crystal & symmetry & case & theory & remark & result & experimental value \\
\hline
MgCdTe2 & Cm & - & PBEsol & - & density 4.811 g/cm³; mean distance to the nearest neighbour 2.793 Å; lattice constant a 16.90 Å; lattice constant b 4.579 Å; lattice constant c 7.900 Å; β of the conventional cell 117.7 ° & - \\
rutile SnO2 & - & biaxially strained by -1.5% in the (001) plane, cell otherwise fixed & PBE & - & hole mass (harmonic mean over directions) 1.443 m_e & - \\
rock-salt CaS & - & (001) plane strained biaxially by -1.5% & PBEsol on HSE06 bands with spin–orbit coupling & - & electron mobility at 300 K (mean over directions) 92.42 cm²/(V s); electron mobility at 300 K (in the strained plane, on average) 91.14 cm²/(V s); electron mobility at 300 K (normal to the strained plane) 94.97 cm²/(V s); hole mobility at 300 K (mean over directions) 38.48 cm²/(V s); hole mobility at 300 K (in the strained plane, on average) 41.91 cm²/(V s); hole mobility at 300 K (normal to the strained plane) 31.61 cm²/(V s) & - \\
hexagonal Li3Sb & - & - & PBE+D3(BJ) & - & theoretical smallest direct gap 1.927 eV & Li3Sb (Fm-3m): smallest direct gap 3.1 eV (film, optical) \\
cubic InP & F-43m & - & PBEsol & - & Poisson's ratio (Hill average) 0.292; Vickers hardness (empirical estimate) 4.874 GPa; longitudinal speed of sound in a polycrystal 4.797 km/s; transverse speed of sound in a polycrystal 2.599 km/s; elastic Debye temperature 294.0 K & Poisson's ratio 0.36, nanoindentation hardness 5.1 GPa, longitudinal speed of sound 5.13 km/s, transverse speed of sound 3.1 km/s, Debye temperature 420 K (cubic, 300 K) \\
hcp Mg & P63/mmc & +3% biaxial strain in the (10-10) plane & PBEsol & doubtful; without LO-TO splitting & top optical phonon 228 cm-1 & unstrained Mg (hcp, P63/mmc): highest zone-centre phonon 7.23 THz (290 K, Γ3+ mode, from force-constant fit to measured phonon data) \\
cristobalite-type BAsO4 & - & pressurized to 5 GPa & vdW-DF-cx & doubtful & hole mass (harmonic mean over directions) 2.977 m_e & - \\
ilmenite CdSnO3 & R-3 & - & PET-OMat-S (machine-learned potential) & - & mean lattice thermal conductivity at 300 K 5.705 W/(m K); lattice thermal conductivity across the c axis at 300 K 6.178 W/(m K); lattice thermal conductivity along the c axis at 300 K 4.759 W/(m K); mean lattice thermal conductivity at 300 K with a single isotope of each element 5.777 W/(m K) & - \\